Simulation summary

Q: What does HSE06 give for SrZr(PO4)2 [P-1]?
A: The calculated smallest direct gap is 6.20 eV.

Task: estimate the HSE06 result for FeGaLi$_2$O$_4$ [#7].
Answer: calculated smallest direct gap 4.91 eV

Task: estimate the HSE06 result for CuGeInTe$_4$ [#82].
Answer: calculated smallest direct gap 1.32 eV and calculated band gap with SOC 0.78 eV

Task: estimate the HSE06 result for LiN$_4$ReSr$_2$ [#11].
Answer: calculated smallest direct gap 2.86 eV and calculated band gap with SOC 2.87 eV

Q: What does r²SCAN give for O$_7$ScSi$_2$Y [#5]?
A: The calculated smallest direct gap is 5.51 eV.

Q: What does HSE06 give for SeTe$_3$Zn$_4$ [#121]?
A: The calculated smallest direct gap is 2.22 eV.

Task: estimate the HSE06 result for HoAgSeS [P3m1] (remark: 4f levels left out).
Answer: calculated smallest direct gap 2.94 eV

Task: estimate the HSE06 result for CaTeO3 [Pca21].
Answer: calculated smallest direct gap 4.80 eV

Task: estimate the HSE06 result for HfO$_4$Sn [#65].
Answer: calculated smallest direct gap 4.11 eV

Task: estimate the HSE06 result for Ag8Os(BC2N2)(BC4N4)7(CN)N [P1].
Answer: calculated smallest direct gap 2.42 eV

Q: What does HSE06 give for PtRb$_2$Te$_2$ [#71]?
A: The calculated smallest direct gap is 2.30 eV.

Q: What does HSE06 give for AsCa$_2$P$_3$Si$_2$ [#5]?
A: The calculated smallest direct gap is 2.25 eV, the calculated band gap with SOC is 1.95 eV, the ρ$_{calc}$ is 2.84 g/cm3 and the energy above the lowest-energy combination of other phases is 44 meV atom⁻¹.

Task: estimate the HSE06 result for Ca$_3$GeO$_9$Si$_2$ [#15].
Answer: calculated smallest direct gap 6.02 eV

Q: What does HSE06 give for FeIn24Si11S36 [P1]?
A: The calculated smallest direct gap is 1.42 eV.

Q: What does r²SCAN+U give for CaMo$_2$O$_4$ [#62]?
A: The calculated smallest direct gap is 3.38 eV.

Task: estimate the HSE06 result for Mo$_2$O$_8$Zr [#198].
Answer: calculated smallest direct gap 4.92 eV

Q: What does r²SCAN give for AgO$_2$Pt [#10]?
A: The calculated smallest direct gap is 1.03 eV.

Q: What does HSE06 give for MgHf(SO4)3 [R3c]?
A: The calculated smallest direct gap is 6.73 eV.

Task: estimate the HSE06 result for CsSnI3 [Pnma].
Answer: calculated smallest direct gap 2.82 eV and calculated band gap with SOC 2.55 eV

Q: What does HSE06 give for kesterite Ag$_2$SnTe$_4$Zn?
A: The calculated smallest direct gap is 0.86 eV and the calculated band gap with SOC is 0.63 eV.

Q: What does HSE06 give for AuInSe2 [R-3m]?
A: The calculated smallest direct gap is 1.04 eV and the calculated band gap with SOC is 0.80 eV.

Q: What does HSE06 give for MgO$_8$P$_2$Sr$_2$ [#14]?
A: The calculated smallest direct gap is 6.74 eV.

Task: estimate the HSE06 result for Ag$_2$CdS$_2$Se$_2$Sn [#5].
Answer: calculated smallest direct gap 1.02 eV and calculated band gap with SOC 0.99 eV

Q: What does HSE06 give for TiTbO3Cl [C2/m, #12] (remark: 4f levels left out)?
A: The calculated smallest direct gap is 4.97 eV.

Q: What does HSE06 give for BaCaS$_2$ [#123]?
A: The calculated smallest direct gap is 3.20 eV.

Q: What does HSE06 give for orthorhombic LaO$_3$Sc [#62]?
A: The calculated smallest direct gap is 5.85 eV and the calculated band gap with SOC is 5.82 eV.
When it is measured, the band gap is 6.0 eV (onset of optical conductivity).

Q: What does HSE06 give for Cd$_2$Hg$_2$MgSe$_5$ [#119]?
A: The calculated smallest direct gap is 0.97 eV and the calculated band gap with SOC is 0.86 eV.

Q: What does r²SCAN+rVV10 give for NaPt$_2$Te$_3$ [#164]?
A: The calculated smallest direct gap is 0.60 eV.

Q: What does HSE06 give for Bi$_4$GeS$_7$ [#12]?
A: The calculated smallest direct gap is 1.43 eV.

Task: estimate the r²SCAN result for MnN$_2$Sr [#14].
Answer: calculated smallest direct gap 0.46 eV

Q: What does HSEsol give for Pb$_3$SnTe$_4$ [#123]?
A: The calculated smallest direct gap is 0.54 eV, the ρ$_{calc}$ is 7.93 g/cm3 and the energy above the lowest-energy combination of other phases is 6 meV atom⁻¹.

Task: estimate the HSE06 result for cooperite (PtS).
Answer: calculated smallest direct gap 1.76 eV and calculated band gap with SOC 1.48 eV
When PtS (P42/mmc) is measured, the band gap is 0.64 eV (tetragonal, B17, polycrystal, thermal gap, p-type).